DyFeO3 (Pnma)
functional: r2SCAN+D4
remark: 4f moments left out
spin moment per Fe atom: 3.79 μB

CeRh3 (Pm-3m)
functional: rVV10
enthalpy of formation: -0.62 eV per atom

CeRu4P12 (Im-3)
functional: r2SCAN+rVV10
binding energy per atom relative to free atoms: 5.12 eV per atom

BaMn2Sb2 (I4/mmm)
functional: r2SCANh
cell volume per atom: 28.8 Å^3/atom

SrLiBO3 (P2_1/c)
functional: vdW-DF-cx
a: 6.437 Å
b lattice parameter: 6.725 Å
length of lattice vector c: 7.672 Å
β angle: 122.47 degrees
observed: a = 6.476, b = 6.684 Å (diffraction, on the paper's own axes)

chromium(III) oxychloride (Pmmn)
functional: r2SCAN
a: 3.195 Å
length of lattice vector c: 8.052 Å
observed: a = 3.179 Å (on the paper's own axes)

zabuyelite (lithium carbonate) (C2/c)
functional: revPBE+D3
static k value: 5.7
observed: static permittivity 4.9 (monoclinic, at 166 kHz)

Pb2V2O11Se2 (P-1)
functional: vdW-DF3-opt2
cell volume per atom: 14.0 Å^3/atom
observed: volume 14.04 Å³/atom (293 K, diffraction)

gamma-CuTi-type AgZr
functional: RPBE
enthalpy of formation: -0.12 eV per atom

lithium hydroxide (P4/nmm)
functional: optB86b-vdW
enthalpy of formation: -1.62 eV per atom
observed: formation enthalpy -479 kJ/mol, or -1.65 eV/atom

chalcopyrite AgGaS2 (I-42d)
functional: r2SCAN0
high-frequency relative permittivity: 5.34
observed: electronic permittivity 5.7 (chalcopyrite)

body-centered cubic metallic lithium
functional: r2SCAN+D3
shear modulus (isotropic average): 4.60 GPa
polycrystalline elastic modulus E: 12.4 GPa
Poisson's ratio of a randomly oriented polycrystal: 0.351
second-order elastic constant C11: 15.0 GPa
second-order elastic constant C12: 13.3 GPa
second-order elastic constant C13: 13.3 GPa
observed: shear modulus 4.22 GPa, Young's modulus 11.7 GPa (bcc), Poisson's ratio 0.36 (bcc, 298 K), C11 13.5 GPa (bcc, 298 K), C12 11 GPa (single crystal, 300 K, adiabatic)

inverse Heusler CoFe2Si (F-43m)
functional: rVV10
a: 5.625 Å
observed: a = 5.64 Å (polycrystal, 295 K, powder X-ray diffraction)

beta-triniobium octabromide
functional: r2SCAN+D3
enthalpy of formation: -1.11 eV per atom

ZnAs2 (P21/c)
functional: PBE+D3
enthalpy of formation: -0.08 eV per atom
observed: formation enthalpy -7.6 kcal/mol (298 K)

alpha-antimony(III,V) oxide
functional: SCAN
cell volume per atom: 13.0 Å^3/atom
observed: volume 12.90 Å³/atom (diffraction)

SrNa2GeS4 (R3c)
functional: rVV10
enthalpy of formation: -1.26 eV per atom

vanadium(III) oxide chloride (Pmmn)
functional: rVV10
spin moment per V atom: 1.46 μB
observed: ordered moment 1.48 μB (orthorhombic, for V, 4 K)

Ni2MnIn (Fm-3m)
functional: vdW-DF2
cell volume per atom: 15.1 Å^3/atom
observed: volume 13.96 Å³/atom (diffraction)

Mn2BaP2 (I4/mmm)
functional: B3LYP
a: 4.140 Å
length of lattice vector c: 13.446 Å
observed: a = 4.037, c = 13.061 Å

HgBaS2 (Pmc2_1)
functional: MS2
a: 4.247 Å
b lattice parameter: 14.386 Å
length of lattice vector c: 7.358 Å
observed: a = 4.217, b = 14.409, c = 7.335 Å (296 K, diffraction, on the paper's own axes)

TbN (Fm-3m)
functional: SCAN
compression modulus: 178 GPa
observed: bulk modulus 176 GPa (high-pressure X-ray powder diffraction to 43 GPa)

spodumene (AlLiSi2O6)
functional: PBEsol
a: 9.527 Å
b lattice parameter: 8.394 Å
length of lattice vector c: 5.231 Å
β angle: 110.45 degrees
observed: a = 9.466, b = 8.394, c = 5.22 Å (295 K, synchrotron powder XRD, on the paper's own axes)

hexavanadium tridecaoxide (C2/m)
functional: B3LYP
spin moment per V atom: 0.81 μB
spin moment per O atom: 0.20 μB